First-principles data

HSE06@PBE gives bismuth fluoride in Pnma a computed smallest direct gap of 6.719 eV.

MACE-MPA-0 (machine-learned potential) predicts that Sr8Sb4OH2 in I4/mmm has a shear modulus (Hill average) of 27.09 GPa, a Young's modulus (Hill average) of 65.65 GPa, an elastic constant C11 of 74.52 GPa, an elastic constant C12 of 20.00 GPa, an elastic constant C13 of 16.14 GPa and an elastic constant C33 of 88.67 GPa.

MACE-MPA-0 (machine-learned potential) gives PdIrSi2 in P21/m (remark: without LO-TO splitting) a highest zone-center phonon frequency of 381 cm⁻¹.

DFT (PBE) predicts that hafnium monosilicide in P63/mmc has a lattice constant a of 3.741 Å, a lattice constant c of 6.650 Å, a density of 8.511 g/cm³, a mean distance to the nearest neighbour of 2.726 Å, a shortest distance from Hf to its first shell of neighbours of 2.726 Å and a longest distance from Hf to its first shell of neighbours of 2.726 Å. As measured, HfSi (FeB type, Pnma) has a density of 10.27 g/cm³.

DFT (PBE) gives Ag2I3 in R-3c (8 GPa) a lattice constant a of 6.873 Å, a lattice constant c of 19.97 Å, a density of 7.273 g/cm³ and a mean distance to the nearest neighbour of 2.875 Å.

DFT (PBEsol) gives B2 RuTa in Pm-3m (remark: doubtful: the cell is unstable against strain in DFT) an elastic constant C11 of 141.4 GPa, an elastic constant C12 of 337.1 GPa and an elastic constant C44 of 91.98 GPa.

r2SCAN meta-GGA gives SrBiSi2 in P4/mmm (0.5 GPa) a density of states within about 0.2 eV of the Fermi level of 0.605 states/eV per atom.

HSE06@PBE gives w-boron nitride in P63mc (ε = +1.5% along [0001], all other strain components zero) a computed smallest direct gap of 9.785 eV. When BN (hexagonal (layered), P63/mmc) is measured, the smallest direct gap is 6.42 eV (film, 300 K, photocurrent excitation spectroscopy).

rev-vdW-DF2 predicts that Ga2AsBr in R3m has a computed band gap of 1.16 eV.

r²SCAN+rVV10 gives RuCuAl4 in Cmmm a computed band gap of 0.00 eV.

DFT (PBEsol) predicts that PtCoGeSi in Pm ((100) biaxial strain, ε = +1.5%) has a density of states within about 0.2 eV of the Fermi level of 0.208 states/eV per atom, an energy relative to the unstrained cell of 4.705 meV/atom and a mean in-plane stress, positive in tension of 3.887 GPa.

MS2 predicts that holmium in P63/mmc has a net magnetic moment of 3.81 μB per atom. In the lab, it shows a saturation moment per atom of 10.34 μB (magnetization).

DFT (PBEsol) predicts that In6P5As in Cm (uniaxial strain ∥ [001]: +2%) has a lattice constant a of 7.242 Å, a lattice constant b of 12.43 Å, a lattice constant c of 7.373 Å, a density of 4.902 g/cm³, a mean distance to the nearest neighbour of 2.552 Å and a shortest distance from As to its first shell of neighbours of 2.611 Å.

DFT (PBE) predicts that A15 vanadium-gallium ([001], [110] shear strain component = +3.6%) has a net magnetic moment of 0.13 μB per atom.

SevenNet-0 (machine-learned potential) gives W3TaGeSi7 in Imm2 (remark: without LO-TO splitting) a highest zone-center phonon frequency of 341 cm⁻¹.

DFT (PBEsol) gives Pb5Se3Te2 in C2/m (remark: doubtful: it relaxed to a cell whose proportions differ from the given one's by over 8%) a mean electron effective mass of 0.12 electron masses.

AM05 predicts that GeSn2N4 in P21/m (uniaxial strain ∥ [001]: -2%) has a volume of 15.4 Å³ per atom.

DFT (PBEsol) gives monoclinic silver(I,III) oxide a lattice constant a of 5.710 Å, a lattice constant b of 3.539 Å, a lattice constant c of 5.508 Å, a density of 7.750 g/cm³, a mean distance to the nearest neighbour of 2.042 Å and a β of the conventional cell of 107.5 °. When it is measured, the density is 7.483 g/cm³ (298 K).

DFT (PBEsol) predicts that disilicon dinitride oxide in Cmc21 ((001) biaxial strain, ε = -3%) has a static dielectric constant of 6.3. In the lab, unstrained Si2N2O (orthorhombic, Cmc21) shows a static permittivity of 6.1 (ceramic, sintered with Li2O additive).

WC gives Pb4Mg4S7Se in Cm (+1% biaxial strain in the (100) plane, other dimensions held) a mean electron effective mass of 0.57 electron masses.

GFN1-xTB (tight binding) predicts that Pb8Se7Te in C2/m ((100) biaxial strain, ε = +1%) has an energy relative to the unstrained cell of 1.230 meV/atom and a mean in-plane stress, positive in tension of 0.789 GPa.

DFT (PBEsol) predicts that vacancy-ordered double perovskite cesium hexaiodoplatinate has a shear modulus (Hill average) of 6.03 GPa, a Young's modulus (Hill average) of 15.31 GPa, an elastic constant C11 of 16.38 GPa, an elastic constant C12 of 8.36 GPa and an elastic constant C44 of 7.93 GPa.

HSE06@PBE predicts that Zn3S2Se in P3m1 ((0001) biaxial strain, ε = +4.5%) has a computed smallest direct gap of 2.352 eV.

optB88-vdW predicts that a two-dimensional (2D) nanosheet of vanadium diselenide has a work function of 5.21 eV.